First-principles data

Crystal	Symmetry	Case	Method	Remark	Result	observed
Li$_2$CaMgBrCl$_5$	No. 1	-	DFT-r2SCAN	-	mean distance from Br to its 4 nearest neighbours 2.745 Å	-
manganese indium carbide Mn$_3$InC	No. 221	-	DFT-HSE06	-	net moment 2.4 μB/atom	-
HgZn$_3$SeTe$_3$	No. 160	at 1 GPa	DFT-PBEsol	-	volume 28 Å³/atom	-
Ti-V-Mo compound TiV$_2$Mo$_9$	No. 71	-	vdW-DF3-opt2	-	density of states within about 0.4 eV of the Fermi level 0.612 states/eV per atom	-
KNa$_2$SbO$_4$	No. 121	on the lattice of RbNa2SbO4	DFT-r2SCAN	-	lowest optical phonon at the zone centre (negative if imaginary) 95.48 cm⁻¹; mean electronic relative permittivity 2.637; long-wavelength refractive index (mean over directions) 1.624; birefringence (extraordinary less ordinary index) 0.013	-
Sr$_6$SeTe$_3$S$_2$	No. 5	-	DFT-PBEsol	doubtful	mean electron mass 0.38 m_e	-
cesium indium sulfide CsInS$_2$	No. 166	-	DFT-PBEsol	-	bulk modulus 47 GPa	-
L12 AgCu$_3$	-	-	mBEEF	-	volume 13 Å³/atom	-
Au2Zn4GeSi	P-6m2	-	DFT (LDA)	doubtful: it includes the strain energy of another functional's geometry	energy of formation 0.1 eV/atom	-
Mg2CdZnO4	R-3m	-	DFT-HSE06	-	calculated smallest direct gap 3.415 eV	-
Ga$_2$Al$_2$N$_3$P	No. 156	at 5 GPa	DFT-r2SCAN	-	lowest optical phonon at the zone centre (negative if imaginary) 82.37 cm⁻¹	-
indium antimonide	No. 136	-	DFT-HSE06	-	calculated smallest direct gap 0.317 eV	InSb (zinc blende, F-43m): band gap = 0.24 eV
Mn2NiPt9	P-3m1	-	PBEsol+SOC	-	net moment 0.8 μB/atom	-
W	Im-3m	+2.25% uniaxial strain along [110], other dimensions held	DFT-PBEsol	-	calculated band gap 0.0 eV	unstrained W (Im-3m): band gap = 0 eV (a metal, no gap)
α-quartz silica	-	-	DFT-r2SCAN	-	static permittivity 4	static permittivity = 4.5 (quartz, at 1.8 GHz)
Cd$_7$S$_3$SeTe$_3$	No. 160	-	PET-OMat-S (machine-learned potential)	without LO-TO splitting	top optical phonon 270 cm-1	-